orthorhombic Cd₃MgS₂Te₂ (Pmm2, no. 25), +0.8% biaxial strain in the (100) plane by DD-RSH-CAM => calculated minimum direct band gap 1.886 eV
rhombohedral Mg₂YbWO₆ (R3, no. 146) by SevenNet-0 (machine-learned potential) => bulk modulus 135 GPa
triclinic La₄Ni₃PdO₁₀ (P1̄, no. 2) by HSE06 => volume per atom 13 Å^3/atom
MgCu2Cl6 (C2/m) by r²SCAN => magnetization M 0.2 μB per atom
orthorhombic CBr₂Se₄ (Pna2₁, no. 33) by r2SCAN+D3(BJ) => formation energy per atom 0.1 eV per atom
manganese aluminium boride MAB phase (Cmmm, no. 65), +1.2% biaxial strain in the (100) plane by HISS => magnetization M 0.4 μB per atom
monoclinic Nb₂SeS (Cm, no. 8), -2% biaxial strain in the (001) plane by r²SCAN => volume per atom 16 Å^3/atom
WN (Pnma) by r²SCAN => volume per atom 10 Å^3/atom; vs measured: WN (P-6m2): volume = 10.23 Å³/atom (diffraction)
tetragonal TaW₆Ru (P4/mmm, no. 123) by SevenNet-0 (machine-learned potential) => C44 23.92 GPa, Poisson's ratio from the Hill-averaged bulk and shear moduli 0.452, polycrystalline longitudinal elastic wave velocity vl 4.337 km s⁻¹, speed of sound (shear waves, polycrystal) 1.289 km s⁻¹, ΘD (elastic) 173.1 K
MgHfCo2 (Fm-3m) by LDA => formation energy per atom -0.3 eV per atom
orthorhombic TiW₃ (Immm, no. 71) by r²SCAN => volume per atom 16 Å^3/atom
orthorhombic CrWB₈ (Pmn2₁, no. 31), at 8 GPa by r²SCAN => maximum distance from B to its first-shell neighbors 2.254 Å, ΔV/V0 -2.921 %